Simulation summary

SrLa<sub>2</sub>Y<sub>2</sub>O<sub>7</sub> [P4<sub>2</sub>/mnm] by HSE → calculated E<sub>g</sub>^dir 4.95 eV, mass density 5.66 g/cc, decomposition energy (negative if stable) 81 meV/atom
BaSr<sub>2</sub>(PO<sub>4</sub>)<sub>2</sub> [R-3m] by r²SCAN → K<sub>0</sub> 91 GPa
IrGe [Pnma], (101) facet by r²SCAN → vacuum work function 4.96 eV
Cu2Sc2O5 [Pna21] by HSE (remark: the magnetic order is undecided) → magnetization M 0.00 μB/atom
Ti2Mn4Al3 [P-3m1], (01-12) surface by r²SCAN → vacuum work function 3.71 eV
Ta<sub>5</sub>Ge<sub>3</sub> [I4/mcm] by r²SCAN → heat of formation -0.40 eV atom⁻¹
EuHg<sub>3</sub> [P6<sub>3</sub>/mmc] by r²SCAN → mass density 12.06 g/cc, decomposition energy (negative if stable) -32 meV/atom, cohesive energy per atom 1.37 eV atom⁻¹, Fermi-level density of states 0.57 per eV per atom
BeZnGe<sub>2</sub>As<sub>4</sub> [I-4] by r²SCAN → mass density 5.10 g/cc, decomposition energy (negative if stable) 9 meV/atom
Ni10ZnP3 [P-3m1] by r²SCAN → shear modulus G 66 GPa, Young's modulus E 179 GPa
Sc<sub>3</sub>Co<sub>2</sub> [C2/m] by GGA-PBEsol → magnetization M 0.00 μB/atom
NbMn<sub>2</sub> Laves phase by r²SCAN → heat of formation -0.06 eV atom⁻¹; vs measured: formation enthalpy = -45.04 kJ/mol (C14 Laves, MgZn2-type, 298 K, drop isoperibolic calorimetry in Ni bath)
Mg<sub>3</sub>ZnS<sub>4</sub> [Pmn2<sub>1</sub>] by TASK → calculated E<sub>g</sub>,dir^TASK − E<sub>g</sub>,fund^TASK 0.00 eV
Rb6Au2Se [Immm] by r2SCAN+rVV10 (remark: the magnetic order is undecided) → magnetization M 0.14 μB/atom
ZnIn<sub>2</sub>SnP<sub>4</sub> [I-4] by r²SCAN → heat of formation -0.32 eV atom⁻¹
Ag<sub>2</sub>GeTeS<sub>2</sub> [Cc] by r²SCAN → K<sub>0</sub> 49 GPa
B4COCl6 [Pnma] by HSE → calculated E<sub>g</sub>^dir 4.80 eV